r2SCAN gives a neutral interstitial oxygen atom in Pt8Nb (I4/mmm, #139) (calculated in a cell of 27 atoms) a DOS within ~0.4 eV of E_F of 0.735 states/eV per atom.
r2SCAN-L predicts that a lead-for-niobium substitution in MoNbN (P3m1, #156) (1 out of 9) has a DOS within ~0.4 eV of E_F of 0.648 states/eV per atom.
PBEsol predicts that Pd3Cu3Ag4 (Cmmm, #65) has a DOS within ~0.4 eV of E_F of 0.344 states/eV per atom.
SG4 gives NiIrLa6 (P-1, #2) a DOS within ~0.4 eV of E_F of 1.285 states/eV per atom.
HSEsol predicts that a neutral missing silver atom in Ga2AgRh2 (P4/mbm, #127) (calculated in a cell of 30 atoms) has a DOS within ~0.4 eV of E_F of 0.296 states/eV per atom.
HSEsol predicts that Sc3Te2S2 (P-1, #2) has a DOS within ~0.4 eV of E_F of 0.255 states/eV per atom.
HSE06 gives a neutral Ga-on-Cu antisite in Sc2CuGa2 (P4/mbm) (30-atom cell) a DOS within ~0.4 eV of E_F of 0.432 states/eV per atom.
PBEsol predicts that a neutral Ge vacancy (next to 2 Ge) in La3PdGe3 (Imm2) (35-atom cell) has a DOS within ~0.4 eV of E_F of 0.813 states/eV per atom.
vdW-DF3-opt1 predicts that CoPdO2 delafossite has a DOS within ~0.4 eV of E_F of 0.368 states/eV per atom.
LDA gives Sr substituting for Ba (site 1 of 2) in Ba3Hf2InO9 (P-3m1) (1 in 6) a DOS within ~0.4 eV of E_F of 0.719 states/eV per atom.
HSE06 gives an iridium-for-platinum substitution (site 2 of 4) in Pt9NbSc2 (P4/mmm, #123) (1 out of 18) a DOS within ~0.4 eV of E_F of 0.333 states/eV per atom.
HSE06 gives a neutral missing gold atom in InAu3 (Pm-3m, #221) (calculated in a cell of 32 atoms) a DOS within ~0.4 eV of E_F of 0.291 states/eV per atom.
rev-vdW-DF2 gives the neutral hafnium self-interstitial in Hf3Ge (P1, #1) (calculated in a cell of 32 atoms) a DOS within ~0.4 eV of E_F of 0.758 states/eV per atom.
HSEsol predicts that a germanium-for-silicon substitution (site 3 of 3) in MoTi3Si4 (Cmc21, #36) (x_Ge = 6.25%) has a DOS within ~0.4 eV of E_F of 0.435 states/eV per atom.
OFR2 predicts that ordered LaPd2In0.5Al1.5 (C222, #21) has a DOS within ~0.4 eV of E_F of 0.672 states/eV per atom.
HSE06 gives a bismuth-for-tellurium substitution (site 1 of 4) in Pd3SeSTe4 (Cm, #8) (1 out of 12) a DOS within ~0.4 eV of E_F of 0.335 states/eV per atom.
HSE06 gives the neutral iridium self-interstitial in ordered LaIr2Sn1.5Ge0.5 (P-4m2, #115) (calculated in a cell of 30 atoms) a DOS within ~0.4 eV of E_F of 0.380 states/eV per atom.
TM predicts that a neutral magnesium antisite on the germanium site in ScMg2Ge (P4/mmm, #123) (calculated in a cell of 32 atoms) has a DOS within ~0.4 eV of E_F of 0.399 states/eV per atom.
vdW-DF predicts that Zn substituting for Al (site 4 of 6) in Ru2NiAgAl6 (C2) (1 in 18) has a DOS within ~0.4 eV of E_F of 0.242 states/eV per atom.
r2SCAN gives pyrochlore Ru2Y2O7 a DOS within ~0.4 eV of E_F of 0.246 states/eV per atom, a spin polarisation of the electronic states near the Fermi level of -95.54 % and a largest on-site spin moment of 1.360 μB. Measurements on it find an ordered moment of 1.36 μB (cubic pyrochlore, for Ru, neutron powder diffraction).
r2SCAN+rVV10 gives Mn2CaBaO5 (P4/mmm, #123) (remark: not the ground state) a DOS within ~0.4 eV of E_F of 0.172 states/eV per atom, a spin polarisation of the electronic states near the Fermi level of 99.30 % and a largest on-site spin moment of 3.452 μB.
HSE06 predicts that Ti4MoC4N (R-3m) has a DOS within ~0.4 eV of E_F of 0.259 states/eV per atom.
rVV10 predicts that a bismuth-for-selenium substitution (site 1 of 6) in Mo3TaSe6Te2 (P3m1, #156) (1 out of 18) has a DOS within ~0.4 eV of E_F of 0.430 states/eV per atom, a spin polarisation of the electronic states near the Fermi level of -0.59 %, a net spin magnetization integrated over the cell of 0.837 μB and a largest on-site spin moment of 0.133 μB.
PBEsol gives a lutetium-for-gold substitution in L12 Cu3Au (Pm-3m, #221) (1 out of 8) a DOS within ~0.4 eV of E_F of 0.312 states/eV per atom.
HISS predicts that a neutral S-on-W antisite in K3WS4 (I-43m) (32-atom cell) has a DOS within ~0.4 eV of E_F of 0.380 states/eV per atom.
LDA gives a neutral Nb interstitial in PdNb2Se6 (C2/m) (27-atom cell) a DOS within ~0.4 eV of E_F of 0.344 states/eV per atom.
r2SCAN predicts that a neutral missing selenium atom (site 2 of 3) in WSe6ICl6 (P-1, #2) (calculated in a cell of 28 atoms) has a DOS within ~0.4 eV of E_F of 0.576 states/eV per atom.
r2SCAN-L predicts that InCuLu (P31m, #157) has a DOS within ~0.4 eV of E_F of 0.395 states/eV per atom.
HSE12s gives a hafnium-for-niobium substitution (next to 1 C and 5 N) in Nb3Ti5C2N6 (Pm, #6) (1 out of 6) a DOS within ~0.4 eV of E_F of 0.306 states/eV per atom.
r2SCAN+rVV10 gives a neutral missing gold atom (site 1 of 2) in Au5PdCa8 (I-4, #82) (calculated in a cell of 28 atoms) a DOS within ~0.4 eV of E_F of 0.535 states/eV per atom.
r2SCAN gives BaIrRhSi2 (I-4m2) a DOS within ~0.4 eV of E_F of 0.270 states/eV per atom.
PBEsol gives a carbon-for-boron substitution in YB6 (Pm-3m, #221) (1 out of 24) a DOS within ~0.4 eV of E_F of 0.128 states/eV per atom.